Simulation summary

Q: What does GGA-PBEsol give for rock-salt nickelous oxide (remark: not the ground state; doubtful)?
A: The magnetization M is 0.6 μB per atom.

Task: estimate the HSE06@PBE result for a neutral vacant oxygen site (next to 2 Al) in AlLaCaO4 (I4mm) (35-atom supercell).
Answer: calculated maximum gap around the Fermi energy 3.264 eV and calculated energy gap between occupied and unoccupied states 1.864 eV

Task: estimate the GGA-PBEsol result for FeAs2 (iron diarsenide) (Pnnm).
Answer: a 5.243 Å, cell length b 5.906 Å and unit cell dimension c 2.841 Å
Experimentally, FeAs2 (Pnnm) has a = 5.268, b = 5.963, c = 2.901 Å (diffraction, on the paper's own axes).

Q: What does GGA-PBE give for a tetragonal tungstia(100) slab (P4/ncc) (13.4-Å-thick slab)?
A: The nearest-neighbor distance averaged over all atoms is 1.812 Å, the slab thickness d between the centres of the outermost atoms is 13.40 Å and the shortest interatomic distance d_min is 1.723 Å.